First-principles data

At the HSE level, a two-dimensional (2D) nanosheet of CrNbSe4 (+2.4% in-plane biaxial strain) (remark: doubtful: the run may have ended in a false, metastable or unconverged electronic or spin state) shows a magnetic moment of 0.5 μB per atom.

According to LDA, manganese phosphorus triselenide (space group R-3) (strained +3% in shear between [11-20] and [1-100]) has a magnetic moment of 0.0 μB per atom.

According to GGA-PBE, iron monoaluminide (space group Pm-3m) has a magnetic moment of 0.4 μB per atom.

According to r²SCAN, VCuCl2F (space group C2/m) has a magnetic moment of 0.0 μB per atom.

At the LDA level, MnRh (space group Pm-3m) shows a magnetic moment of 2.0 μB per atom.

According to LDA, stannite copper manganese tin sulfide has a magnetic moment of 0.6 μB per atom. Experiment gives it a saturation moment per atom of 0.5875 μB (in a saturating field, 1.4 K, vibrating-sample magnetometry).

According to GGA-PBEsol, Li3Co2NiO6 (space group C2/m) (biaxial ε∥ = -1.6%, (001) plane) has a magnetic moment of 0.1 μB per atom.

According to LDA, RhCo3 (space group P21/m) (biaxial ε∥ = -3%, (100) plane) has a magnetic moment of 1.1 μB per atom.